* Ba₃SrV₂O₈ (Amm2): PET-OMat-S (machine-learned potential) V/N 15.4 Å³/atom
* BaPdIn (C2/m): PET-OMat-S (machine-learned potential) V/N 30.5 Å³/atom
* V₅W₂Cr (I4/mmm): DFT-PBEsol V/N 13.3 Å³/atom
* Ag₈Sn (I4/mmm): SevenNet-l3i5 (machine-learned potential) V/N 18.7 Å³/atom
* GdFe₂B₂ (I4/mmm): DFT (r2SCAN) V/N 12.5 Å³/atom
* lead sesquioxide (Pnma): DFT (r2SCAN) V/N 15.0 Å³/atom [experiment: Pb2O3 (P21/c): volume = 15.28 Å³/atom (diffraction)]
* WPtNi (I4mm): vdW-DF3-opt2 V/N 13.8 Å³/atom
* CrMoAg₆S₈ (Amm2): DFT-PBEsol V/N 21.4 Å³/atom
* ordered Si₀.₅Sn₀.₅ (Fmmm): SevenNet-0 (machine-learned potential) V/N 29.3 Å³/atom
* Nb₁₂Ga₆B₅C (P3̄1m): DFT (r2SCAN) V/N 15.0 Å³/atom
* FeCo₈Ni₃ (P3̄1m): DFT-PBEsol V/N 10.5 Å³/atom
* Bi2OS2 (P4/nmm): rev-vdW-DF2 V/N 22.0 Å³/atom
* Ca2RhZn3 (P63/mmc): DFT (r2SCAN) V/N 18.7 Å³/atom
* Sc₃Au₂AlZn₃ (Cm): MACE-MPA-0 (machine-learned potential) V/N 18.2 Å³/atom
* Ca₂Pd₂In₃ (C2/m): DFT (r2SCAN) V/N 22.9 Å³/atom
* Sc2TaNbO8 (I-4): DFT-PBEsol V/N 10.7 Å³/atom
* Y₇Co₂Te₂ (Imm2): DFT-PBEsol V/N 25.1 Å³/atom
* CrRu₅ (P1): MACE-MPA-0 (machine-learned potential) V/N 13.6 Å³/atom
* AuCd-type MoPt: DFT (r2SCAN) V/N 15.1 Å³/atom
* Mn₂Co₄Au₂N (I4/mmm): DFT-PBEsol V/N 11.5 Å³/atom
* CaSnZnCdO4 (Pm): hybrid DFT (HSE06) V/N 16.5 Å³/atom
* BaMnNiP₂ (I4̄m2): DFT (LDA) V/N 17.1 Å³/atom
* Ca₄Ag₃Bi (R3̄m): hybrid DFT (HSE06) V/N 27.5 Å³/atom
* Ag₂ZnAsS₄ (I4̄): DFT-PBEsol V/N 21.6 Å³/atom